According to HSEsol, AlSc2N3 (space group P-3m1) has a theoretical smallest direct gap of 2.971 eV.

According to GFN1-xTB (tight binding), ScB7N8 (space group Cm) (uniaxially strained by +3% along [010]) has a cell volume per atom of 9 Å3/atom.

According to PBE+U, FeNi2ReO6 (space group R3) has a total magnetic moment per atom of 0.3 Bohr magnetons per atom.

At the SCAN level, Fe3GeS4O (space group P-6m2) (remark: doubtful: it includes the strain energy of another functional's geometry) shows a formation energy from the elements of -0.5 eV/atom.

At the PBEsol level, C14 TiZn2 (space group P63/mmc) shows a cell volume per atom of 14 Å3/atom. Experiment gives TiZn2 (P63/mmc) a volume of 15.19 Å³/atom (diffraction).

At the HSE06 level, a two-dimensional structure of Ga2Te2Se shows a theoretical smallest direct gap of 1.451 eV.

At the PBEsol level, ordered Zn0.5Hg0.5Te (space group P-4m2) (biaxially strained by +1.5% in the (001) plane) shows a cell volume per atom of 32 Å3/atom.

According to PBE, AuGaSe2 (space group P4/nmm) has a N(E) within ~0.2 eV of EF of 0.268 states/eV per atom.